r2SCANh run on chromium sulfide (CrS) [P4/nmm, tetragonal] finished: heat of formation = -0.88 eV/atom [measured: CrS (phase not stated): formation enthalpy -37.2 kcal/mol (298 K)]
PBE run on iridium fluoride (IrF3) [R-3c, rhombohedral] finished: heat of formation = -1.26 eV/atom [measured: formation enthalpy -1013 kJ/mol for Ir2F6 (0 K)]
PBE run on lead gallium oxide (PbGa2O4) [Ama2, orthorhombic] finished: heat of formation = -1.65 eV/atom
r²SCAN run on α-NaFeO2 [R-3m] finished: heat of formation = -1.74 eV/atom [measured: formation enthalpy -698 kJ/mol (trigonal, 298 K)]
r²SCAN run on cadmium platinum oxide (CdPt3O6) [Cmmm, orthorhombic] finished: heat of formation = -0.84 eV/atom
r²SCAN run on KNaSO4 [P31c, trigonal] finished: heat of formation = -1.98 eV/atom
r²SCAN run on barium tin sulfide (BaSnS2) [P2_1/c, monoclinic] finished: heat of formation = -1.51 eV/atom
r2SCAN+U run on cesium manganese fluoride (Cs3Mn4F16) [P-1, triclinic] finished: heat of formation = -2.89 eV/atom
r2SCAN+U+rVV10 run on W2HBr5 [Ama2] finished: heat of formation = -0.45 eV/atom
HSE06 run on YSn2IF6 [R-3m] finished: heat of formation = -2.83 eV/atom
r2SCAN+U+rVV10 run on lead molybdenum chloride (PbMoCl6) [C2, monoclinic] finished: heat of formation = -1.16 eV/atom
PBE run on Co-Pt-Sn compound Co5Pt13Sn2 [P4/mmm, tetragonal] finished: heat of formation = -0.16 eV/atom